DFT results

Task: estimate the DFT-PBEsol result for In2Al2N3P [No. 25] ((001)-plane biaxial strain: +2.25%).
Answer: density of states within about 0.2 eV of the Fermi energy 0.071 states/eV per atom, energy relative to the unstrained structure 6.197 meV per atom and average in-plane stress (tensile positive) 2.949 GPa

Task: estimate the SevenNet-l3i5 (machine-learned potential) result for SrC2N2S2 [C2/c].
Answer: mean atomic volume 20 A^3/atom
When it is measured, the volume is 19.12 Å³/atom (diffraction).